DFT results

In the lab, unstrained BaIn2O4 (monoclinic, P21/c) shows a band gap of 2.8 eV (powder, diffuse reflectance). With DFT-HSE06, we obtain for BaIn2O4 (P21/m) (-0.8% (100) biaxial strain) a theoretical electronic band gap of 3.7 eV.
Measurements on Ta2O5 (phase not stated) find a band gap of 4.0 eV (n-type). Calculations on Ta2O5 (C2/m) (at 6 GPa) with TPSSh yield a theoretical electronic band gap of 3.1 eV.
Calculations on Ca2ZrO4 (I4/mmm) with vdW-DF yield a theoretical electronic band gap of 3.1 eV.
With WC, we obtain for ZrMn6Ge6 (P6/mmm) (120° spin configuration) a theoretical electronic band gap of 0.0 eV.
With DFT-PBEsol, we obtain for HfTi2Cr2N5 (R3m) (+2.4% equibiaxial strain in (0001), other strain components zero) a theoretical electronic band gap of 0.0 eV.
With PBE0, we obtain for Ag2InF5 (Cmcm) (+1% (010) biaxial strain) a theoretical electronic band gap of 3.7 eV.
Measurements on unstrained S (native sulfur, Fddd) find a band gap of 2.6 eV (approximate). With DD-r2SCANH, we obtain for cyclohexasulfur (sulphur) (-2.25% (11-20) biaxial strain) a theoretical electronic band gap of 3.9 eV.
With AM05, we obtain for KScTe2 (R-3m) a theoretical electronic band gap of 0.7 eV.
With DFT-PBEsol, we obtain for AlCo3Ag (R3m) a theoretical electronic band gap of 0.0 eV.
With r2SCAN+D3(BJ), we obtain for TiPt3S8 (P-3m1) a theoretical electronic band gap of 0.2 eV.
With vdW-DF2, we obtain for SnMgSe2 (Pmmn) a theoretical electronic band gap of 0.8 eV.
Calculations on Hf2Sn3S2Se8 (P3m1) (+3% (0001) biaxial strain) with rev-vdW-DF2 yield a theoretical electronic band gap of 0.4 eV.
Calculations on K3AsP2 (C2/c) (under uniaxial strain of +1.6% in the [100] direction) with optPBE-vdW yield a theoretical electronic band gap of 0.7 eV.
With DFT-HSE06, we obtain for barium nitride (Ba3N2) (C2/m) a theoretical electronic band gap of 0.0 eV.
As measured, TaRh (phase not stated) has a band gap of 0 eV (a metal, no gap). Calculations on TaRh (Pnma) with DFT-HSE06 yield a theoretical electronic band gap of 0.0 eV.
With DFT (LDA), we obtain for Cd2PbSiSb4 (I-42m) a theoretical electronic band gap of 0.0 eV.
Calculations on CoPtSi (P4/nmm) with TASK yield a theoretical electronic band gap of 0.0 eV.
With MS0, we obtain for FeNb2S6 (Cm) (-1.6% uniaxial strain along [010]) a theoretical electronic band gap of 1.3 eV.
In experiments on unstrained BiO2 (monoclinic, C2/c), the optical gap is 2.0 eV (powder, UV-Vis diffuse reflectance). With DFT-r2SCAN, we obtain for bismuth tetroxide (BiO2) (C2/c) (+2% (001) biaxial strain) a theoretical electronic band gap of 1.4 eV.
With DFT-HSE06, we obtain for LaInHgS3 (Cmcm) (uniaxial ε_[100] = +1%, ε⊥ = 0) a theoretical electronic band gap of 1.3 eV.
With DFT-HSE06, we obtain for ScPtAu7 (Imm2) a theoretical electronic band gap of 0.0 eV.
Experiment gives InN (P63mc) a band gap of 0.7 eV (photoluminescence). With DFT-r2SCAN, we obtain for rock salt indium(III) nitride a theoretical electronic band gap of 0.4 eV.
Calculations on Ba2MnB2O6 (C2/m) (spins ferromagnetic) with DD-RSH-CAM yield a theoretical electronic band gap of 6.8 eV.
Calculations on CuSc2AlO5 (P3m1) (on the lattice of CuGa2AlO5) with DFT-HSE06 yield a theoretical electronic band gap of 1.7 eV.
With DFT-PBEsol, we obtain for VMoNi8 (Pmmm) a theoretical electronic band gap of 0.0 eV.
Calculations on CdV2O6 (P-31m) with DFT-HSE06 yield a theoretical electronic band gap of 2.7 eV.
Calculations on C6H6S4 (P21) with RS-DDH yield a theoretical electronic band gap of 3.2 eV.
Measurements on unstrained Li2MnSnSe4 (orthorhombic) find a band gap of 2.03 eV. Calculations on Li2MnSnSe4 (I-4) (-1.5% (110) biaxial strain) with PBEsol+DMFT yield a theoretical electronic band gap of 1.9 eV.
Calculations on MgZr3C (Pm-3m) with SCAN yield a theoretical electronic band gap of 0.0 eV.
Calculations on Nb3Pt5 (P4/mmm) with r2SCAN+rVV10 yield a theoretical electronic band gap of 0.0 eV.
Calculations on Ruddlesden–Popper Li2SrNb2O7 (I4/mmm) (+1% (001) biaxial strain) with GW (G0W0@PBE) yield a theoretical electronic band gap of 3.0 eV.
With DFT (LDA), we obtain for C10H10Au2Cl2N2S2 (P-1) a theoretical electronic band gap of 2.1 eV.